Computed values

Task: estimate the r2SCAN+rVV10 result for Y2MgSb4 [P-4m2, #115].
Answer: Bader volume averaged over Y sites 17.1 Å³, Bader volume averaged over Mg sites 8.0 Å³ and Bader volume averaged over Sb sites 38.4 Å³

Q: What does r2SCAN meta-GGA give for CaYPd4 [F-43m, #216]?
A: The ε″ (interband, 3 eV) is 12 and the ε″ (interband, 5 eV) is 5.7.

Task: estimate the r2SCAN meta-GGA result for RhBiSb [P21/c, #14].
Answer: enthalpy of formation -0.31 eV atom⁻¹

Task: estimate the r2SCAN+rVV10 result for Tl2CaBr4 [Pbam, #55].
Answer: Pugh ratio (K/G) 2.41, longitudinal speed of sound 2.43 km s⁻¹, shear wave velocity 1.25 km s⁻¹, average sound velocity 1.40 km s⁻¹, θD 129 K and minimum phonon thermal conductivity 0.26 W m-1 K-1

Task: estimate the r2SCAN+rVV10 result for C16H12BrMnN2O3S [P-1, #2].
Answer: electron effective mass m* 16.00 mₑ

Q: What does r2SCAN meta-GGA give for Ca5InGa4 [P4/mmm, #123]?
A: The unscreened plasma energy of the conduction electrons is 6.22 eV, the minimum principal-axis bare plasma energy ħω_p,min is 6.02 eV, the first (lowest) plasmon energy is 11.30 eV, the −ε1/ε2 at 633 nm is 1.0, the solar energy absorption of an opaque layer is 31 % and the daylight transmission at 10 nm thickness is 41 %.

Q: What does r2SCAN meta-GGA give for NaBi3O4Br2 [Amm2, #38]?
A: The mh* (∥ b) is 1.2 mₑ, the mh* (∥ c) is 2.9 mₑ and the m*h,a is 4.6 mₑ.

Task: estimate the r2SCAN meta-GGA result for Sm-type Y.
Answer: ε″ (interband, 0.5 eV) 39, ε″ (interband, 0.75 eV) 33, ε″ (interband, 1 eV) 24, ε″ (interband, 1.25 eV) 24, ε″ (interband, 1.5 eV) 26 and ε″ (interband, 2 eV) 17

Q: What does r2SCAN meta-GGA give for anatase TiO2 [I41/amd, #141]?
A: The bandgap pressure coefficient αP is -3.4 meV/GPa, the computed volumetric deformation potential of the energy gap is 0.65 eV, the computed hydrostatic deformation potential of the lowest direct gap (dE/d ln V) is -1.49 eV and the bulk modulus −V(∂P/∂V) is 190 GPa.
Experimentally, it has a bulk modulus of 179 GPa (anatase). Experimentally, TiO2 (rutile, P42/mnm) has a pressure slope of the gap of 11.7 meV/GPa (298 K, direct forbidden edge).

Q: What does r2SCAN meta-GGA give for Sc4AlGe7 [I-4m2, #119]?
A: The width of the hyperbolic frequency range is 0.00 eV and the avg. Im ε_inter for λ from 800 to 2500 nm is 47.

Q: What does r2SCAN+rVV10 give for Cs2ScPuBr6 [Fm-3m, #225]?
A: The computed band gap is 0.00 eV.

Task: estimate the r2SCAN meta-GGA result for Y2Pt2Al3 [C2/m, #12].
Answer: saturation magnetisation μ_0M_s 0.041 T and spin polarization at the Fermi level 15 %

Task: estimate the r2SCAN+rVV10 shifted to the HSE06 gap result for Ge(BF4)2 [C2/m, #12].
Answer: direct absorption onset at α = 1 μm⁻¹ 6.93 eV, computed optical absorption onset relative to Eg 0.05 eV, direct absorption onset at α = 10 μm⁻¹ 6.95 eV, direct contribution to the absorption coefficient at 589 nm 0.00 per μm and limiting efficiency of a 0.5-micrometre-thick solar cell based on the direct absorption spectrum 0.0 %

Q: What does r2SCAN meta-GGA give for PtAuF6 [P-1]?
A: The C11 is 49.8 GPa, the C12 is 24.5 GPa, the C13 is 28.4 GPa, the C22 is 56.4 GPa, the C23 is 39.8 GPa and the C33 is 65.8 GPa.

Task: estimate the r2SCAN+U result for Sr2NiMoO6 [I4/m, #87].
Answer: maximum local spin magnetic moment μ_spin within a sphere 1.70 μB
Experimentally, Sr2NiMoO6 (I4/m) has an ordered moment of 1.88 μB (for Ni, 20 K, neutron powder diffraction).

Task: estimate the r2SCAN meta-GGA result for Ti2Ni2Ag [P4/mbm].
Answer: titanium 3d occupation number per atom 3.0, band center ε_3d − EF of occupied Ti states -2.15 eV, nickel 3d occupation number per atom 8.8, band center ε_3d − EF of occupied Ni states -2.51 eV, silver 4d occupation number per atom 9.7 and band center ε_4d − EF of occupied Ag states -5.33 eV

Task: estimate the r2SCAN meta-GGA result for Sc2Cu2Si3 [Cmcm, #63].
Answer: unscreened plasma energy of the conduction electrons 2.90 eV, minimum principal-axis bare plasma energy ħω_p,min 1.98 eV, first (lowest) plasmon energy 16.69 eV, solar energy absorption of an opaque layer 47 %, daylight transmission at 10 nm thickness 21 % and width of the hyperbolic frequency range 0.00 eV

Q: What does r2SCAN+rVV10 give for C15H19NO4S [P21, #4]?
A: The cell volume per atom is 9.0 Å³/atom.

Q: What does r2SCAN meta-GGA give for Sc4PtZn3 [Pmmm, #47]?
A: The unscreened plasma energy of the conduction electrons is 3.82 eV, the minimum principal-axis bare plasma energy ħω_p,min is 3.00 eV, the first (lowest) plasmon energy is 13.27 eV, the −ε1/ε2 at 633 nm is 0.09, the solar energy absorption of an opaque layer is 45 % and the daylight transmission at 10 nm thickness is 33 %.

Q: What does r2SCAN+U give for Ba3CoRu2O9 [Cmcm]?
A: The Bader volume averaged over Ba sites is 21.8 Å³, the Bader volume averaged over Co sites is 8.7 Å³, the Bader volume averaged over Ru sites is 9.7 Å³ and the Bader volume averaged over O sites is 12.3 Å³.

Q: What does r2SCAN shifted to the HSE06 gap give for Sr(N3)2 [Fddd, #70]?
A: The refractive index na at 589 nm is 2.18, the refractive index at 589 nm for light polarized along b is 1.99 and the refractive index n in the crystallographic c direction at λ = 589 nm is 1.51.

Task: estimate the r2SCAN meta-GGA result for recoil-free γ-ray resonance absorption by antimony-121 in SmCuSb2 [P4/nmm, #129].
Answer: mean IS (vs. InSb) 0.20 mm/s

Task: estimate the r2SCAN+rVV10 result for Tl3PbBr5 [P41].
Answer: in-plane (ab) hole effective mass 3.3 mₑ and mh* (∥ c) 1.2 mₑ

Task: estimate the r2SCAN meta-GGA result for La2NCl3 [Ibam].
Answer: bandgap pressure coefficient αP -97.0 meV/GPa, computed volumetric deformation potential of the energy gap 4.43 eV, computed hydrostatic deformation potential of the lowest direct gap (dE/d ln V) 4.43 eV and bulk modulus −V(∂P/∂V) 45.6 GPa

Q: What does HSE06 hybrid DFT give for CaCuNiF6 [P42nm, #102]?
A: The computed minimum vertical gap between the valence and conduction bands is 4.27 eV.

Q: What does r2SCAN meta-GGA give for Y2ScCu [P4mm]?
A: The plasma energy ħω_p is 2.91 eV, the vF,rms is 3.03 ×10⁵ m/s, the ρλ is 18.7 ×10⁻¹⁶ Ω m², the plasma frequency along the direction where it is lowest is 1.84 eV, the maximum plasma frequency is 3.32 eV and the ρλ product along the best axis is 14.7 ×10⁻¹⁶ Ω m².

Q: What does r2SCAN meta-GGA give for Li4MnTi3S8 [R-3m]?
A: The Mn 3d contribution to N(EF) in states per eV per Mn atom is 0.021, the Ti 3d contribution to N(EF) in states per eV per Ti atom is 0.89 and the S 3p contribution to N(EF) in states per eV per S atom is 0.074.

Q: What does r2SCAN meta-GGA give for Fe6Ga [R-3m, #166]?
A: The absorption cross section per unit volume of a small sphere in water from 400 to 700 nm is 16 μm²/μm³ and the absorption cross section per unit volume of a small sphere in water from 700 to 1350 nm is 5.5 μm²/μm³.

Q: What does r2SCAN meta-GGA give for Na(N2H4)2(BH4) [Cc, #9]?
A: The Bader volume averaged over Na sites is 9.2 Å³, the Bader volume averaged over B sites is 4.0 Å³, the Bader volume averaged over N sites is 15.2 Å³ and the Bader volume averaged over H sites is 6.3 Å³.

Q: What does r2SCAN+U shifted to the HSE06 gap give for Sr3NiRhO6 [R-3c]?
A: The long-wavelength index of refraction is 2.54, the high-frequency relative permittivity is 6.44, the zero-frequency electronic birefringence Δn(0) is 0.826, the optical anisotropy Δn (589 nm) is 1.394, the direct absorption onset at α = 1 μm⁻¹ is 1.55 eV and the computed optical absorption onset relative to Eg is 0.11 eV.

Task: estimate the r2SCAN+rVV10 result for La4CBi2 [I4/mmm, #139].
Answer: R at λ = 450 nm 38 %, R at λ = 550 nm 40 %, R at λ = 633 nm 35 % and R at λ = 650 nm 34 %

Task: estimate the r2SCAN meta-GGA result for Ca5Cu2Ga [I4/mcm, #140].
Answer: average Ca Bader charge 1.25 e, average Cu Bader charge -1.70 e and average Ga Bader charge -2.85 e